Formula  Space group  Case  experiment  Functional  Remark  Result
monoclinic CrNbTe5(0 1 0) surface  P2_1/m, monoclinic  slab thickness = 9.3 Å  -  HSE06  -  largest spin moment on one atom 3.537 μB
tetragonal Cr2Si2Yb(1 0 0) surface  I4/mmm, tetragonal  slab thickness = 3.7 Å  -  PBEsol  -  largest spin moment on one atom 0.000 μB
orthorhombic FeO4P  C222_1, orthorhombic  -  FeO4P (Pnma): ordered moment 4.15 μB (for Fe, at 2 K, by neutron diffraction, on a powder)  PBEsol+SOC  not the ground state  largest spin moment on one atom 3.959 μB; largest orbital moment on one atom, in size 0.015 μB
FeBi2HfO6  P21/c  (010) surface, 12.0 Å film  -  TM  -  largest spin moment on one atom 3.540 μB
orthorhombic MgNi2O4  Cmcm, orthorhombic  -  -  HSE06  -  largest spin moment on one atom 0.980 μB
monoclinic O7Sc2V2(0 1 0) surface  C2/m, monoclinic  slab thickness = 8.9 Å  -  r2SCAN  -  largest spin moment on one atom 0.821 μB
trigonal Ba3O9Sc2W  P-3m1, trigonal  neutral missing Ba atom (site 1 of 2), cell size N_atoms = 30  -  r2SCAN  -  largest spin moment on one atom 0.403 μB
orthorhombic Cl3FK2V  Immm, orthorhombic  -  -  r²SCAN+D3(BJ)-ATM  not the ground state  largest spin moment on one atom 2.386 μB
orthorhombic MgTe  Imm2, orthorhombic  As atom occupying a Te lattice site, doped at 1 in 16, biaxially strained by +0.5% in the (110) plane  -  SCAN  -  largest spin moment on one atom 0.285 μB
trigonal I6KMnSb(11-20) surface  P312, trigonal  slab thickness = 15.1 Å  -  HSE06  doubtful: the result may have an error that comes from the set-up or the analysis  largest spin moment on one atom 4.690 μB
trigonal CrKS2  P-3m1, trigonal  -  CrKS2 (R-3m): ordered moment 3.04 μB (for Cr, powder neutron diffraction)  HSE06  -  largest spin moment on one atom 3.096 μB
orthorhombic AlDyO3(0 0 1) surface  -  slab thickness = 10.3 Å  -  PBEsol  doubtful  largest spin moment on one atom 4.837 μB
cubic MgS8V4(0 0 1) surface  F-43m, cubic  slab thickness = 4.9 Å  -  HLE16  -  largest spin moment on one atom 2.178 μB
rhombohedral AgCl6LiMnPb  R3, rhombohedral  -  -  PBEsol+U  -  largest spin moment on one atom 4.465 μB
tetragonal O5Rb4Rh  I4, tetragonal  -  -  r2SCAN  -  largest spin moment on one atom 1.250 μB
BaMnP2Se8  P-3  (11-20) surface, 9.1 Å film  -  HSE06  -  largest spin moment on one atom 4.055 μB
cubic Cl6FeFr2Na(1 1 0) surface  Fm-3m, cubic  slab thickness = 11.0 Å  -  HSE06  -  largest spin moment on one atom 4.195 μB
monoclinic Ba2O2RuSe2(0 1 0) surface  C2/m, monoclinic  slab thickness = 8.0 Å  -  r²SCAN+D3(BJ)-ATM  -  largest spin moment on one atom 1.284 μB
CuHgO2  C2/m  (010) surface, 7.5 Å film  -  HSE12  -  largest spin moment on one atom 0.718 μB
tetragonal NpOSe  P4/nmm, tetragonal  -  -  HSE06  -  largest spin moment on one atom 2.758 μB
Mo2NbSe6  -  2D slab  -  BEEF-vdW  -  largest spin moment on one atom 0.346 μB
monoclinic Ni3O6Tl(0 1 0) surface  C2/m, monoclinic  slab thickness = 8.4 Å  -  r²SCAN+rVV10  -  largest spin moment on one atom 0.808 μB
orthorhombic Au2BaSe4V(0 1 0) surface  I222, orthorhombic  slab thickness = 7.8 Å  -  r2SCAN  -  largest spin moment on one atom 1.179 μB
tetragonal CrN5Nb4(1 0 0) surface  I4/m, tetragonal  slab thickness = 6.9 Å  -  r2SCAN  doubtful: the result may have an error that comes from the set-up or the analysis  largest spin moment on one atom 2.946 μB